Simulation summary

SnS2, sheet by DFT-PBE => CBM effective mass 0.39 mₑ
beta-BiI, under uniaxial strain of +1% in the [100] direction by DFT (LDA) => CBM effective mass 0.17 mₑ [lab value: BiI (C2/m): electron mass 0.15 m_e (2.6e+18 carriers per cm³, in the basal plane, Shubnikov-de Haas cyclotron mass)]
BaSrHf2O6 (Fm-3m, no. 225) by revPBE => CBM effective mass 0.47 mₑ
ordered MoS1.5Se0.5, sheet by GFN1-xTB (tight binding) => CBM effective mass 0.55 mₑ